Formula	Space group	Case	Theory	Remark	Highest zone-center phonon [cm-1]	experiment
HfZrRu2Sb2	P-4m2	-1.2% uniaxial strain along [110]	r2SCAN meta-GGA	without LO-TO splitting	201	-
BeAg2SnS4	I-42m	-	PET-OMat-S (machine-learned potential)	without LO-TO splitting	523	-
Be2 S1 Se4 Zn3	R3m	at 4 GPa	DFT (PBEsol)	without LO-TO splitting	574	-
Se1 Te1 Zn2	P3m1	at 1 GPa	r2SCAN meta-GGA	without LO-TO splitting	236	-
Hg1 Sc2 Se2 Te2	C2	on the lattice of HgGa2Se2Te2	r2SCAN meta-GGA	without LO-TO splitting	306	-
Au2 Cu1 Sn1	R3m	-1.5% biaxial strain in the (10-10) plane, other dimensions held	DFT (PBEsol)	without LO-TO splitting	207	-
Rb2Ca2SbBi	P4mm	+3% uniaxial strain along [100]	r2SCAN+D4	without LO-TO splitting	195	-
Ge3 Pb1 Si3 Sn1	Pm	-1% biaxial strain in the (001) plane	r2SCAN meta-GGA	without LO-TO splitting	400	-
Ca1 Li2 Si1	F-43m	-	DFT (PBEsol)	without LO-TO splitting	326	-
Cd3 Hg1 S1 Te3	Amm2	-	MACE-MPA-0 (machine-learned potential)	without LO-TO splitting	225	-
As1 Ge2 P2 Sb1 Zn2	P1	+2.4% biaxial strain in the (001) plane	MACE-MPA-0+D3(BJ) (machine-learned potential)	without LO-TO splitting	345	-
PbCdSe2	R3m	on the lattice of HgCdSe2	r2SCAN meta-GGA	without LO-TO splitting	223	-
Hf2ZrTiN4	Pmm2	-	DFT (PBEsol)	without LO-TO splitting	591	-
Au1 K1 Se2	P4/mbm	-	PET-OMat-S (machine-learned potential)	without LO-TO splitting	221	highest zone-centre phonon 231 cm⁻¹ (far-infrared absorption)
As4 Ga2 In5 Sb3	R3m	-	PET-OMAD-S (machine-learned potential)	without LO-TO splitting	237	-
PtNi	R-3m	-	GAM	without LO-TO splitting	245	-
Cu2 P2 Zr1	P-3m1	+4.5% uniaxial strain along [0001]	DFT-LDA	without LO-TO splitting	351	-
Li3VSe2Te2	Cmm2	-	HSE06 hybrid DFT	without LO-TO splitting	424	-
L10 VIr	P4/mmm	+5.4% shear strain between [110] and [001]	optB88-vdW	without LO-TO splitting	249	-
Au1 Pt5	P4/mmm	+2.4% biaxial strain in the (001) plane, other dimensions held	HSE06 hybrid DFT	without LO-TO splitting	169	-
Ni3Si	Pm-3m	+2.25% shear strain between [110] and [001]	MACE-MPA-0 (machine-learned potential)	without LO-TO splitting	304	-
Cl1 I1 Sr1	P4/nmm	on the lattice of SrBrI	r2SCAN meta-GGA	without LO-TO splitting	180	-
Au1 Ir2 Zn3	Cmmm	-	r2SCAN meta-GGA	without LO-TO splitting	219	-
Pb2SeTe	Pmm2	+2.4% uniaxial strain along [010]	optB88-vdW	without LO-TO splitting	81	-
Bi1 Br3 Cd1 Cl3 Rb1	P1	-	r2SCAN meta-GGA	without LO-TO splitting	228	-
Cd5 S3 Se3 Zn1	R3	-	r2SCAN meta-GGA	without LO-TO splitting	275	-
As1 B2 K6 P3	P1	-	DFT (PBEsol)	without LO-TO splitting	1107	-
As1 Ba1 Ge1 Rh2	I4mm	+3% biaxial strain in the (001) plane	r2SCAN meta-GGA	without LO-TO splitting	236	-
As2 Cu2 Hf1	P-3m1	-	DFT (PBEsol)	without LO-TO splitting	240	-
Al2 Co3 Mo3	R32	-	r2SCAN meta-GGA	without LO-TO splitting	337	-
C1 Cu1 Ta1 Ti1	R3m	-	DFT (PBEsol)	without LO-TO splitting	685	-
RbHS	Cmcm	at 3 GPa, started as Cmcm	r2SCAN+D3(BJ)	without LO-TO splitting	2683	-